First-principles data

At the DFT-PBE level, BaFeNiAs2 (P4/nmm) shows a ΔH_f of -0.61 eV atom⁻¹.
At the DFT-r2SCAN level, LaSiP3 (P21, monoclinic) shows a ΔH_f of -0.87 eV atom⁻¹.
According to DFT-r2SCAN, Sc2Re3Os (P63/mmc) has a ΔH_f of -0.40 eV atom⁻¹.
According to r2SCAN+U, Mg3NiO4 (P2/c) has a ΔH_f of -2.60 eV atom⁻¹.
According to r2SCAN+U, K2NiPdF6 (P4/m, tetragonal) has a ΔH_f of -2.39 eV atom⁻¹.
At the r2SCAN+rVV10 level, Cs2CdTeI2 (Imm2) shows a ΔH_f of -1.18 eV atom⁻¹.
As measured, Pb3O4 (P42/mbc) has a formation enthalpy of -718.6 kJ/mol, or -1.064 eV/atom (298 K, Kubaschewski thermochemical tables). At the r2SCAN+rVV10 level, Pb3O4 (Pnnm, orthorhombic) shows a ΔH_f of -1.10 eV atom⁻¹.
According to r2SCAN+rVV10, Ba3Si2As4 (C2/c, monoclinic) has a ΔH_f of -1.00 eV atom⁻¹.
At the r2SCAN+rVV10 level, Bi3InSe6 (P21/m, monoclinic) shows a ΔH_f of -0.46 eV atom⁻¹.
At the DFT-PBE level, TmScS2 (P-3m1) shows a ΔH_f of -1.84 eV atom⁻¹.
According to DFT-PBE, Cs3OCl (Pnma, orthorhombic) has a ΔH_f of -1.39 eV atom⁻¹.
At the DFT-PBE level, Hf3Ga11 (P4/mmm) shows a ΔH_f of -0.30 eV atom⁻¹.
At the r2SCAN+rVV10 level, GdCu2Si2 (I4/mmm, tetragonal) shows a ΔH_f of -0.63 eV atom⁻¹.
According to optB86b-vdW, Ca(OH)Cl (P63mc, hexagonal) has a ΔH_f of -2.30 eV atom⁻¹.
According to DFT-PBE, CaBeAsH (P3m1, trigonal) has a ΔH_f of -0.72 eV atom⁻¹.
At the DFT-PBE level, YRu2Ge2 (I4/mmm) shows a ΔH_f of -0.64 eV atom⁻¹.
At the r2SCAN+U+rVV10 level, Ag7Fe2O2Cl9 (Immm, orthorhombic) shows a ΔH_f of -0.82 eV atom⁻¹.
According to DFT-PBE, GdAlSi (I41md, tetragonal) has a ΔH_f of -0.63 eV atom⁻¹.
At the r2SCANh level, KAgF4 (I4/mcm, tetragonal) shows a ΔH_f of -1.91 eV atom⁻¹.
At the DFT-PBE level, SrRh2P2 (I4/mmm, tetragonal) shows a ΔH_f of -0.96 eV atom⁻¹.
At the DFT-HSE06 level, NaBeAs (P4/nmm, tetragonal) shows a ΔH_f of -0.47 eV atom⁻¹.
At the r2SCAN+rVV10 level, Se4S4 (P2/c, monoclinic) shows a ΔH_f of 0.02 eV atom⁻¹.
At the DFT-PBE level, Tb2PdCd (Fm-3m) shows a ΔH_f of -0.55 eV atom⁻¹.
At the DFT-r2SCAN level, Ba2RhIr2B2 (C2/m) shows a ΔH_f of -0.36 eV atom⁻¹.